DFT results

Task: estimate the DFT (PBE) result for NbWAl₁₀ (P312, No. 149) (ε_biax = +3% in the (0001) plane, all other strains zero) (remark: doubtful).
Answer: electronic density of states near the Fermi level (within about 0.4 eV) 0.323 states/eV per atom

Q: What does DFT-LDA give for ordered SnS₁.₂₅Se₀.₇₅ (R3m, No. 160) (-0.75% axial strain in the [11̄00] direction)?
A: The harmonic mean of the directional hole effective masses is 0.710 m0, the elastic strain energy is 0.316 meV atom⁻¹ and the uniaxial normal stress (compression negative) is -0.571 GPa.

Task: estimate the DFT (PBE) result for Mn₂PI (Cm, No. 8).
Answer: calculated band-gap energy 0.36 eV

Q: What does HSE06@PBE give for HgAsNI₂ (Amm2, No. 38) (at 1.5 gigapascals)?
A: The calculated Eg^dir is 2.058 eV.

Task: estimate the DFT-LDA result for In₃Ga₃NAs₅ (Pm, No. 6) (+1.6% axial strain in the [001] direction).
Answer: elastic strain energy 2.216 meV atom⁻¹ and uniaxial normal stress (compression negative) 1.977 GPa

Measurements on Na4FeO3 (Cc) find a = 10.967, b = 5.82, c = 8.224 Å (diffraction, on the paper's own axes) and a density of 2.75 g/cm³ (single crystal).
Q: What does r2SCAN meta-GGA give for Na4FeO3 (Cc) (spins ferromagnetic)?
A: The cell length a is 10.84 Å, the cell parameter along the b axis is 5.756 Å, the c is 8.184 Å, the crystal density is 2.787 g/cm3, the average nearest-neighbour interatomic distance is 2.073 Å and the β (conventional cell) is 113.9 deg.

Q: What does r2SCAN meta-GGA give for RuFeSe4 (P2/m)?
A: The modulus of rigidity (Hill average) is 94.44 GPa, the Young's modulus E in the Hill approximation is 228.6 GPa, the Poisson's ratio from the Hill-averaged bulk and shear moduli is 0.210, the longitudinal wave speed cL in a polycrystal is 5.862 km s⁻¹ and the transverse sound velocity vt of the polycrystalline aggregate is 3.551 km s⁻¹.

Q: What does PET-OMat-S+D3(BJ) (machine-learned potential) give for AlBN₂ (P4̄m2, No. 115) (ε_biax = -3.6% in the (001) plane, all other strains zero)?
A: The elastic strain energy is 42.59 meV atom⁻¹ and the ⟨σ∥⟩ (tension positive) is -25.49 GPa.